LaCuZnGa2 (space group I-4m2) was studied in PET-MAD-S 1.6 (machine-learned potential) (remark: without LO-TO splitting), where its highest Γ-point phonon frequency equals 190 cm^-1.
Within PET-OMat-S+D3(BJ) (machine-learned potential), Zn5Se3Te2 (space group R3m) (remark: without LO-TO splitting) is found to have a highest Γ-point phonon frequency of 235 cm^-1.
Within PET-OMat-S (machine-learned potential), MgCd2HgTe4 (space group R3m) (remark: without LO-TO splitting) is found to have a highest Γ-point phonon frequency of 250 cm^-1.
Within PBEsol, hafnium manganese nitride (Hf3MnN) (space group Cmcm) (remark: without LO-TO splitting) is found to have a highest Γ-point phonon frequency of 550 cm^-1.
Ir2Co3Ag (space group P3m1) was studied in PBEsol (remark: without LO-TO splitting), where its highest Γ-point phonon frequency equals 296 cm^-1.
Within PBEsol, Cu2CdGeS4 (space group I-42m) (remark: without LO-TO splitting) is found to have a highest Γ-point phonon frequency of 374 cm^-1. When Cu2CdGeS4 (Pmn21) is measured, the highest zone-centre phonon is 388 cm⁻¹ (powder, 295 K, micro-Raman).
Within EAM (force field), Ni3Al2 (space group Fdd2) (remark: without LO-TO splitting) is found to have a highest Γ-point phonon frequency of 419 cm^-1.
Within PET-MAD-S 1.6 (machine-learned potential), zirconium platinum silicide (Zr2PtSi2) (space group Immm) (remark: without LO-TO splitting) is found to have a highest Γ-point phonon frequency of 414 cm^-1.